Calculated properties

Calculations on kyawthuite (bismuth antimonate) with r²SCAN0 (remark: without LO-TO splitting) yield a top zone-centre optical mode of 835 cm⁻¹. Experimentally, it has a highest zone-centre phonon of 783 cm⁻¹ (powder, Raman).
With PBE0, we obtain for hexagonal V₂GeC in P6₃/mmc, #194 (remark: without LO-TO splitting) a top zone-centre optical mode of 684 cm⁻¹.
With r²SCAN+rVV10, we obtain for monoclinic potassium hexafluoroyttrate in P2₁/c, #14 (remark: without LO-TO splitting) a top zone-centre optical mode of 470 cm⁻¹.
Calculations on rock-salt europium(II) selenide with rev-vdW-DF2 (remark: without LO-TO splitting) yield a top zone-centre optical mode of 145 cm⁻¹. As measured, it has a zone-centre TO phonon of 127.8 cm⁻¹ (cubic, 300 K, IR measurement).
With r²SCAN+rVV10, we obtain for tetragonal bismuthyl bromide in P4/nmm, #129 (remark: without LO-TO splitting) a top zone-centre optical mode of 472 cm⁻¹.
With r²SCAN, harmonic, we obtain for cubic silver(I) molybdate in Fd-3m, #227 (remark: without LO-TO splitting) a top zone-centre optical mode of 866 cm⁻¹. Experimentally, it has a highest zone-centre phonon of 873 cm⁻¹ (powder, micro-Raman).
With r2SCAN meta-GGA, we obtain for CuCrO2 in R-3m (remark: without LO-TO splitting) a top zone-centre optical mode of 700 cm⁻¹. In the lab, it shows a highest zone-centre phonon of 703 cm⁻¹ (3-layer polytype, powder, Raman).
Calculations on pyrochlore La2Hf2O7 in Fd-3m with vdW-DF2 (remark: without LO-TO splitting) yield a top zone-centre optical mode of 715 cm⁻¹. Experimentally, it has a highest zone-centre phonon of 755 cm⁻¹ (pyrochlore, powder, highest Raman-active mode, F2g, Raman spectroscopy).
With LAK, we obtain for K3SbS4 in Cmc21 (remark: without LO-TO splitting) a top zone-centre optical mode of 380 cm⁻¹. Experiment gives it a highest zone-centre phonon of 390 cm⁻¹ (powder, Raman).
With rev-vdW-DF2, we obtain for alpha-caesium chloride in Pm-3m, #221 (remark: without LO-TO splitting) a top zone-centre optical mode of 100 cm⁻¹. When CsCl (Pm-3m) is measured, the highest zone-centre phonon is 101 cm⁻¹ (film, far-infrared transmission).
Calculations on corundum-type Mg4Ta2O9 in P-3c1 with revPBE (remark: without LO-TO splitting) yield a top zone-centre optical mode of 776 cm⁻¹. Measurements on it find a highest zone-centre phonon of 823 cm⁻¹ (powder, 84 K, Raman scattering).
Calculations on rock-salt strontia with revPBE+D3 (remark: without LO-TO splitting) yield a top zone-centre optical mode of 206 cm⁻¹. As measured, it has a highest zone-centre phonon of 227 cm⁻¹ (infrared dielectric response).
With BLYP, we obtain for orthorhombic BiCu₃S₃ in P2₁2₁2₁, #19 (remark: without LO-TO splitting) a top zone-centre optical mode of 303 cm⁻¹. In the lab, BiCu3S3 (P212121) shows a highest zone-centre phonon of 331 cm⁻¹ (film, Raman).
Calculations on alpha-elemental tin with r²SCAN+D3 (remark: without LO-TO splitting) yield a top zone-centre optical mode of 192 cm⁻¹. As measured, Sn (diamond cubic (alpha-Sn), Fd-3m) has a highest zone-centre phonon of 198 cm⁻¹ (film, 300 K, Raman spectroscopy).
With LAK, we obtain for γ-cuprous bromide (remark: without LO-TO splitting) a top zone-centre optical mode of 116 cm⁻¹. In experiments on it, the highest zone-centre phonon is 135 cm⁻¹ (77 K, inelastic neutron scattering).
With PBE0, we obtain for trigonal platinum(IV) selenide in P-3m1, #164 (remark: it relaxed far from the starting structure; without LO-TO splitting) a top zone-centre optical mode of 244 cm⁻¹.
With r²SCAN0, we obtain for rhombohedral chromium(III) bromide (remark: without LO-TO splitting) a top zone-centre optical mode of 317 cm⁻¹. Experimentally, it has a highest zone-centre phonon of 278 cm⁻¹ (rhombohedral BiI3 type, single crystal, Raman spectroscopy).
Calculations on Nb₂AlC MAX phase in P6₃/mmc, #194 with BLYP (remark: without LO-TO splitting) yield a top zone-centre optical mode of 589 cm⁻¹.
With revPBE+D3, we obtain for hcp magnesium metal in P6₃/mmc, #194 (remark: without LO-TO splitting) a top zone-centre optical mode of 290 cm⁻¹. When it is measured, the highest zone-centre phonon is 7.23 THz, or 241 cm⁻¹ (hcp, 290 K, Γ3+ mode, from force-constant fit to measured phonon data).
With revPBE, we obtain for Cs2SO4 in Pnma (remark: without LO-TO splitting) a top zone-centre optical mode of 1072 cm⁻¹.
With rVV10, we obtain for rock-salt rubidium iodide in Fm-3m, #225 (remark: without LO-TO splitting) a top zone-centre optical mode of 83 cm⁻¹. As measured, RbI (Fm-3m) has a highest zone-centre phonon of 76 cm⁻¹ (film, far-infrared transmission).
Calculations on stibnite antimony(III) sulfide with optB86b-vdW (remark: without LO-TO splitting) yield a top zone-centre optical mode of 322 cm⁻¹.
With GGA-PBE, we obtain for Ta₂AlC MAX phase in P6₃/mmc, #194 (remark: without LO-TO splitting) a top zone-centre optical mode of 660 cm⁻¹.
Calculations on monoclinic sodium iridate in C2/m, #12 with PBE0 (remark: without LO-TO splitting) yield a top zone-centre optical mode of 592 cm⁻¹.
Calculations on inverse spinel NFO in Imma, #74 with PBE0 (remark: without LO-TO splitting) yield a top zone-centre optical mode of 718 cm⁻¹. When NiFe2O4 (alloy, Fd-3m) is measured, the highest zone-centre phonon is 705 cm⁻¹ (295 K, polarized Raman).
Calculations on TbPO4 in I41/amd with MS2 (remark: without LO-TO splitting) yield a top zone-centre optical mode of 1048 cm⁻¹. Experiment gives it a highest zone-centre phonon of 1049 cm⁻¹ (zircon, single crystal, 298 K, highest Raman-active mode, B1g internal; 11 of 12 expected Raman modes observed, polarized Raman).
Calculations on cubic dimagnesium silicide with r²SCAN+rVV10 (remark: without LO-TO splitting) yield a top zone-centre optical mode of 287 cm⁻¹. As measured, it has a highest zone-centre phonon of 266.9 cm⁻¹ (300 K, infrared-active TO mode).
With revTPSS, we obtain for zinc-blende gallium(III) nitride in F-43m, #216 (remark: without LO-TO splitting) a top zone-centre optical mode of 530 cm⁻¹. In the lab, it shows a highest zone-centre phonon of 552 cm⁻¹.
Calculations on wurtzite cadmium(II) selenide in P6₃mc, #186 with vdW-DF2 (remark: without LO-TO splitting) yield a top zone-centre optical mode of 161 cm⁻¹.
With MS2, we obtain for cubic BAs in F-43m (remark: without LO-TO splitting) a top zone-centre optical mode of 717 cm⁻¹. Measurements on it find a highest zone-centre phonon of 698 cm⁻¹ (zinc blende, single crystal, 294 K, Raman spectroscopy).
Calculations on pyrochlore Y2Ti2O7 in Fd-3m with GGA-PBEsol (remark: without LO-TO splitting) yield a top zone-centre optical mode of 772 cm⁻¹.
With GGA-PBE, we obtain for orthorhombic lithium metagermanate in Cmc2₁, #36 (remark: without LO-TO splitting) a top zone-centre optical mode of 765 cm⁻¹.